Calculations on a Hg atom occupying a Ga lattice site (Hg_Ga) (next to 1 As and 3 Sb) in trigonal Ga3PAsSb (space group P3m1) (substituted fraction x = 1/12) with revPBE yield a density of states within about 0.4 eV of the Fermi level of 0.107 states/eV per atom.

When CoNi3 (Fm-3m) is measured, the ordered moment is 1.9 μB (for Co, neutron diffraction). Calculations on tetragonal Co-Ni compound CoNi3 (space group I4/mmm) with PBEsol yield a density of states within about 0.2 eV of the Fermi level of 1.281 states/eV per atom, a mean Fermi velocity of 2.569 10⁵ m/s, a spin polarisation near the Fermi level of -74.77 % and a largest spin moment on one atom of 1.689 μB.

In experiments on ZrO2 (P21/c), the band gap is 5.5 eV. Calculations on monoclinic zirconium oxide (space group P21/c) with HSE06@PBE yield a calculated band gap of 5.56 eV.

Calculations on the (100) surface of NbW2CN2 (space group C2) (12.1 Å film) with PBE (remark: doubtful: it includes the strain energy of another functional's geometry) yield a surface energy of 2.93 J/m².

Calculations on the (101) surface of L10 FePt (space group P4/mmm) (6.5 Å film) with PBEsol yield a work function of 5.14 eV.

With PBE+D3(BJ), we obtain for an isolated sheet of monoclinic copper gallium bromide CuGaBr4 (space group P2/m) (N = 2 layers) a mean distance to the nearest neighbour of 2.543 Å, a height between the outermost atoms of 9.199 Å and a mean spacing of the layers of 6.137 Å.

Calculations on cubic strontium calcium osmium hydride SrCaOsH6 (space group F-43m) with PW91 yield a transverse speed of sound in a polycrystal of 2.560 km/s and an elastic Debye temperature of 374.3 K.

Experimentally, Sb2Se3 (orthorhombic, Pbnm setting, Pnma) has an ionisation energy of 5.13 eV ((100) face, XPS valence band edge and secondary electron cut-off). Calculations on an isolated sheet of orthorhombic antimony(III) selenide (Sb2Se3) (space group Pnma) (N = 2 layers) with HSE06@PBE yield an ionization potential of 5.24 eV.

With r²SCAN+D4, we obtain for an isolated sheet of monoclinic indium monoselenide (space group C2/m) (N = 3 layers) an ionization potential of 5.65 eV.

Calculations on a S atom occupying a Cl lattice site (S_Cl) in tetragonal Sr2H2ClBr (space group P4mm) (substituted fraction x = 1/4) with RPBE yield a net spin moment of the cell of 0.999 μB and a largest spin moment on one atom of 0.369 μB.

Calculations on a neutral Li-on-Ti antisite defect (Li_Ti) (site 2 of 2) in trigonal lithium titanium sulfide LiTi3S6 (space group P-3m1) (30-atom simulation cell) with GFN1-xTB (tight binding) (remark: doubtful: it relaxed to a cell whose proportions differ from the given one's by over 8%) yield a density of states within about 0.4 eV of the Fermi level of 0.970 states/eV per atom.

Calculations on the orthorhombic titanium tantalum silicide TiTaSi4(110) surface (space group F222) (6.2-Å-thick slab) with r²SCAN yield a density of states within about 0.2 eV of the Fermi level of 0.596 states/eV per atom.

With PBE, we obtain for the (11-20) surface of PdAu (space group R-3m) (8.4 Å film) a density of states within about 0.2 eV of the Fermi level of 0.945 states/eV per atom.

With PBEsol, we obtain for the tetragonal In2BP2As(100) surface (space group I-4m2) (5.7-Å-thick slab) a density of states within about 0.2 eV of the Fermi level of 0.169 states/eV per atom.

Calculations on SnGe3 (space group P63mc) with optB88-vdW yield a density of states within about 0.4 eV of the Fermi level of 0.106 states/eV per atom.

Calculations on an isolated sheet of ordered NbSe0.75S1.25 with PBEsol (remark: doubtful: the cell and its end members may not have kept one structure) yield an energy of mixing from NbS2 and NbSe2 as such sheets of -5.084 meV/atom.

Calculations on a (110) film of AlSb (about 13 Å thick, with P for the outermost Sb) with HSE06 yield an ionization potential of 5.34 eV.

Calculations on trigonal ordered Ge0.5SiSn0.5C (space group P3m1) with PBE yield a density of states within about 0.4 eV of the Fermi level of 0.125 states/eV per atom.

Experiment gives SnS (Pnma) an electron affinity of 3.65 eV (single crystal, 300 K, XPS and IPES). Calculations on the orthorhombic tin(II) sulfide(110) surface (space group Pnma) (9.5-Å-thick slab) with LDA yield an electron affinity of 4.53 eV.

With RPBE, we obtain for a (111) thin film of Fe-Ga compound Fe3Ga (thickness: approx. 8 Å) a density of states within about 0.2 eV of the Fermi level of 0.890 states/eV per atom, a spin polarisation near the Fermi level of -57.02 % and a largest spin moment on one atom of 2.561 μB.

With PBE+D3(BJ), we obtain for a neutral Mg vacancy in MgZnO2 (space group R3m) (28-atom cell) a net spin moment of the cell of 2 μB and a largest spin moment on one atom of 0.220 μB.

With revPBE+D3, we obtain for a (110) thin film of aluminum arsenide (AlAs) (thickness ≈ 14 Å, Sb substituted for the outermost As) an electron affinity of 4.14 eV.

With r²SCAN, we obtain for the neutral O vacancy (V_O) in rhombohedral barium lanthanum tantalum oxide Ba2LaTaO6 (space group R-3) (40-atom supercell, referenced to the pure elements) a defect formation energy of 6.79 eV.

With PBEsol, we obtain for the tetragonal Li-Ag-Cd compound LiAg2Cd(110) surface (space group P4/mmm) (4.5-Å-thick slab) a surface energy of 0.77 J/m².

Calculations on an isolated sheet of trigonal MoSeTe (space group P-3m1) (1 layer thick) with PBE+D3(BJ) yield a mean distance to the nearest neighbour of 2.596 Å, a height between the outermost atoms of 3.494 Å and a lattice constant a of 3.387 Å.

With HSE06, we obtain for the trirutile cobalt tantalate(001) surface (4.5-Å-thick slab) a net moment of 0.33 μB per atom.

With PBE+D3(BJ), we obtain for the (100) surface of In2GaP3 (space group Imm2) (6.0 Å film) an electron affinity of 4.57 eV.

Experiment gives undoped AgGaTe2 (I-42d) a band gap of 1.32 eV. With r²SCAN, we obtain for a Hg atom occupying a Ga lattice site (Hg_Ga) in chalcopyrite silver gallium telluride (12.5% Hg doping) a calculated widest gap near the Fermi level of 0.654 eV and a calculated gap between filled and empty levels of 0.000 eV.

With PBEsol+D3(BJ), we obtain for the rhombohedral AlBN2(11-20) surface (space group R3m) (7.1-Å-thick slab) an ionization potential of 4.86 eV.

With PET-OMat-S (machine-learned potential), we obtain for the orthorhombic manganese cobalt arsenide MnCoAs(100) surface (space group Pmm2) (8.8-Å-thick slab) a surface energy of 1.14 J/m².

With PBE+D3(BJ), we obtain for the wurtzite gallium antimonide(10-10) surface (14.9-Å-thick slab) (remark: doubtful: it includes the strain energy of another functional's geometry) a surface energy of 0.61 J/m².

With PBEsol, we obtain for a Cd atom occupying an In lattice site (Cd_In) (site 2 of 2) in trigonal In5BN6 (space group P31m) (substituted fraction x = 1/15) a calculated widest gap near the Fermi level of 0.305 eV and a calculated gap between filled and empty levels of 0.000 eV.